First-principles data

La$_2$NiPtZn$_4$ [#38] by HSE12 => volume 19.7 Å³ per atom
ZrS2 [R-3m] by r2SCAN+D3(BJ) (remark: doubtful) => lattice thermal conductivity along the c axis at 300 K 2.902 W/(m K) [lab value: ZrS2 (P-3m1): thermal conductivity = 2.22 W/(m K)]
CuLaO$_2$ [#194], (0001) plane strained biaxially by -0.5% by PET-MAD-S 1.6 (machine-learned potential) => volume 17.8 Å³ per atom [lab value: unstrained CuLaO2 (R-3m): volume = 18.10 Å³/atom (diffraction)]
AlO$_6$Sr$_2$Ti [#225] by MACE-MPA-0 (machine-learned potential) => bulk modulus 152 GPa